Mg3P2 in P-3m1, #164 | SevenNet-l3i5 (machine-learned potential) | cell volume per atom 19.6 A^3/atom; vs experiment: Mg3P2 (Pn-3m): volume 20.75 Å³/atom (diffraction)
Cs2AgInBr3Cl3 in Cmmm, #65 | GGA-PBEsol | cell volume per atom 30.9 A^3/atom
HfRuN2 in P-6m2, #187 | PW91 | cell volume per atom 11.1 A^3/atom
ordered Cd0.5Zn0.5Se in P-4m2, #115, +1% isotropic strain within the (001) plane | r2SCAN meta-GGA | cell volume per atom 25.8 A^3/atom
ordered Sn0.5Ge0.5 in I-4m2, #119, uniaxially strained by +1% along [110] | r2SCAN meta-GGA | cell volume per atom 23.2 A^3/atom
ZnSe | PET-OMat-S (machine-learned potential) | cell volume per atom 23.6 A^3/atom; vs experiment: volume 22.55 Å³/atom (diffraction)
Cd2HgSTe2 in Imm2, #44, uniaxially strained by +1.6% along [001] | DFT-LDA | cell volume per atom 30.5 A^3/atom
Co2PtNiGe8 in C2/m, #12, +0.8% isotropic strain within the (001) plane | r2SCAN meta-GGA | cell volume per atom 15.7 A^3/atom
Cs2Se in P6_3/mmc, #194, external pressure of 0.5 GPa | GGA-PBE | cell volume per atom 42.0 A^3/atom
NaCoO2 in Pmmn, #59 | MACE-MPA-0 (machine-learned potential) (remark: doubtful: it relaxed to a cell whose proportions differ from the given one's by over 8%) | cell volume per atom 10.7 A^3/atom
Pu2C3-type La2C3 | GGA-PBEsol | cell volume per atom 16.5 A^3/atom; vs experiment: volume 17.14 Å³/atom (diffraction)
Mg2SSe in Ima2 | GGA-PBE | cell volume per atom 24.9 A^3/atom
ordered Ge0.5Si0.5O2 in P2_1, #4 | GGA-PBE | cell volume per atom 15.5 A^3/atom
SnHg3Se2Te2 in C2/m, #12 | GGA-PBEsol | cell volume per atom 25.8 A^3/atom
HfMo2N3 in C2/m, #12 | GGA-PBEsol | cell volume per atom 10.4 A^3/atom
BaSrZr2O6 in Amm2, #38, +2.4% isotropic strain within the (100) plane | MACE-MPA-0 (machine-learned potential) | cell volume per atom 15.6 A^3/atom
AgNiSn2 in P-3m1, #164 | PET-OMat-S (machine-learned potential) | cell volume per atom 20.4 A^3/atom
BiSb in R3m, #160 | GGA-PBEsol | cell volume per atom 32.3 A^3/atom
CuCl in Fm-3m | GFN1-xTB (tight binding) | cell volume per atom 16.7 A^3/atom; vs experiment: CuCl (P63mc): volume 21.25 Å³/atom (diffraction)
LiInTe2 in R3m, #160 | PET-OMat-S (machine-learned potential) | cell volume per atom 34.0 A^3/atom
zinc-blende Si0.5Ge0.5 in F-43m, #216 | LAK | cell volume per atom 22.2 A^3/atom
NiSi in Pmmn | r2SCAN meta-GGA | cell volume per atom 11.3 A^3/atom; vs experiment: NiSi (Pnma): volume 12.09 Å³/atom (diffraction)
BaCuF4 in Cmc2_1, #36, uniaxially strained by -1% along [001] | GGA-PBEsol | cell volume per atom 14.0 A^3/atom; vs experiment: unstrained BaCuF4 (Cmc21): volume 14.46 Å³/atom (diffraction)
Ba2SrTi3O9 in Amm2 | GGA-PBE | cell volume per atom 13.0 A^3/atom